Computed values

HSE06 hybrid DFT gives Sr2MnPdO6 (space group R-3, No. 148) a calculated minimum direct band gap of 1.08 eV.

r2SCAN+rVV10 gives HgBr2 (space group Cmc2_1, No. 36) a calculated minimum direct band gap of 2.62 eV and a calculated band gap with SOC of 2.52 eV. In the lab, it shows a band gap of 3.3 eV and a band gap of 3.5 eV (end member of Hg(BrxI1-x)2).

HSE06 hybrid DFT predicts that rhombohedral CuScO2 has a calculated minimum direct band gap of 3.65 eV and a calculated band gap with SOC of 3.58 eV. When it is measured, the optical gap is 3.88 eV (3-layer polytype, powder, UV-vis absorption spectra).

HSE06 hybrid DFT gives Cs2ReI5Br (space group I4mm, No. 107) a calculated minimum direct band gap of 2.13 eV.

HSE06 hybrid DFT predicts that Yb3Rh2H12 (space group P-3m1, No. 164) has a calculated minimum direct band gap of 1.30 eV, a calculated band gap with SOC of 0.77 eV and a calculated minimum vertical band gap in the presence of SOC of 0.78 eV.

HSE06 hybrid DFT predicts that RbLiGaF6 (space group Imma, No. 74) has a calculated minimum direct band gap of 1.18 eV.

HSE06 hybrid DFT gives RaSr2Mn2Si4O14 (space group C2, No. 5) a calculated minimum direct band gap of 3.55 eV and a calculated band gap with SOC of 3.51 eV.

r2SCAN+rVV10 gives SrCaPbBr6 (space group P4_2nm, No. 102) a calculated minimum direct band gap of 4.37 eV and a calculated band gap with SOC of 3.47 eV.

HSE06 hybrid DFT predicts that Ag2ReBr6 (space group R-3, No. 148) has a calculated minimum direct band gap of 2.39 eV.

HSE06 hybrid DFT predicts that Tl2HoInI6 (space group R3) (remark: 4f levels left out) has a calculated minimum direct band gap of 3.25 eV, a calculated band gap with SOC of 3.00 eV and a calculated minimum vertical band gap in the presence of SOC of 3.06 eV.

HSE06 hybrid DFT predicts that Fr3CoH6 (space group Fm-3m, No. 225) has a calculated minimum direct band gap of 3.94 eV, a calculated band gap with SOC of 3.85 eV and a calculated minimum vertical band gap in the presence of SOC of 3.87 eV.

HSE06 hybrid DFT gives AgInGeTe4 (space group I-4) a calculated minimum direct band gap of 1.44 eV, a calculated band gap with SOC of 1.07 eV and a calculated minimum vertical band gap in the presence of SOC of 1.13 eV.